First-principles data

holmium oxysulfide [P$\bar{3}$m1, no. 164]
functional: DFT (PBEsol)
max. atomic spin moment m$_{s}$: 3.839 μB
lab value: ordered moment 7.9 μB (for Ho, 1.5 K)

alpha′-V$_{2}$NaO$_{5}$, started as Pmmn
functional: r2SCAN meta-GGA
max. atomic spin moment m$_{s}$: 0.581 μB
relative energy E$_{rel}$ (reference: Cmcm structure): -39.99 meV/atom

copper diselenite [C2/c, no. 15]
functional: PBE0
remark: not the ground state
max. atomic spin moment m$_{s}$: 0.733 μB
lab value: ordered moment 0.52 μB (monoclinic, single crystal, for Cu, 6 K, single-crystal neutron diffraction)

PdCuNa$_{4}$F$_{8}$ [P$\bar{1}$, no. 2], +2.4% biaxial strain in the (001) plane, other dimensions held
functional: r²SCAN+D3(BJ)-ATM
max. atomic spin moment m$_{s}$: 0.761 μB

Cs2ReCl6 [Fm-3m]
functional: DFT-LDA
max. atomic spin moment m$_{s}$: 2.061 μB
Voigt–Reuss–Hill shear modulus: 11.51 GPa
modulus of elasticity (Hill average): 29.43 GPa
c$_{11}$: 33.31 GPa
c$_{12}$: 16.55 GPa
c$_{44}$: 14.23 GPa

SbFeO$_{3}$ [R3c, no. 161]
functional: DFT (PBEsol)
max. atomic spin moment m$_{s}$: 3.444 μB

CrLaKO$_{4}$ [Cmme, no. 67]
functional: PBE+U
max. atomic spin moment m$_{s}$: 2.100 μB

MnTlCs$_{2}$F$_{6}$ [R$\bar{3}$m, no. 166]
functional: r2SCAN meta-GGA
max. atomic spin moment m$_{s}$: 4.490 μB

ordered MnZr$_{0.5}$Ti$_{0.5}$O$_{3}$ [R3, no. 146], -1.5% biaxial strain in the (0001) plane
functional: DFT (PBE)
max. atomic spin moment m$_{s}$: 4.649 μB

AlV$_{4}$Se$_{8}$ [F$\bar{4}$3m, no. 216]
functional: HSE06 hybrid DFT
max. atomic spin moment m$_{s}$: 1.547 μB

Zn3InFeO6 [Cm]
functional: r2SCAN meta-GGA
max. atomic spin moment m$_{s}$: 3.980 μB

Fe$_{4}$LaSi$_{2}$ [Pnnm, no. 58]
functional: DFT (PBE)
max. atomic spin moment m$_{s}$: 2.260 μB

europium(II) hydride [Pnma, no. 62], +0.75% biaxial strain in the (001) plane
functional: DFT (PBEsol)
max. atomic spin moment m$_{s}$: 6.581 μB
E$_{strain}$: 0.275 meV/atom
mean in-plane stress (negative in compression): 0.718 GPa

CrCuLa$_{4}$O$_{8}$ [P4/mmm, no. 123]
functional: r2SCAN meta-GGA
max. atomic spin moment m$_{s}$: 3.460 μB

ordered K$_{0.5}$Na$_{0.5}$CrSe$_{2}$ [C2/m, no. 12], spins alternating (100) planes
functional: HSEsol
max. atomic spin moment m$_{s}$: 3.165 μB

RuLaBa$_{2}$O$_{6}$ [R$\bar{3}$, no. 148]
functional: AM05
max. atomic spin moment m$_{s}$: 1.857 μB
lab value: RuLaBa2O6 (P-1): ordered moment 1.96 μB (powder, for Ru, neutron diffraction)

MnCdSe$_{2}$ [P3m1, no. 156]
functional: DFT (PBE)
max. atomic spin moment m$_{s}$: 4.306 μB

MnSe$_{2}$O$_{6}$ [P2$_{1}$/c, no. 14], +3% uniaxial strain along [001], other dimensions held
functional: r2SCAN meta-GGA
max. atomic spin moment m$_{s}$: 2.828 μB
E$_{strain}$: 2.439 meV/atom
σ$_{uniaxial}$ (tensile > 0): 2.348 GPa

TiNiO$_{2}$Br$_{2}$, isolated sheet
functional: RPBE
max. atomic spin moment m$_{s}$: 1.471 μB

BaSrTbTaO6 [F-43m]
functional: HSE06 hybrid DFT
max. atomic spin moment m$_{s}$: 5.874 μB

Cs2KCoO3 [P21/c]
functional: PBE+U
max. atomic spin moment m$_{s}$: 2.920 μB

Co$_{3}$SiP$_{2}$ [Cmc2$_{1}$, no. 36]
functional: DFT (PBE)
max. atomic spin moment m$_{s}$: 0.000 μB

PbCaRu2O6 [I-42m]
functional: HSE06 hybrid DFT
max. atomic spin moment m$_{s}$: 1.425 μB

MnSr$_{3}$Sb$_{2}$O$_{9}$ [P6$_{3}$/mmc, no. 194]
functional: PBE+U
max. atomic spin moment m$_{s}$: 4.560 μB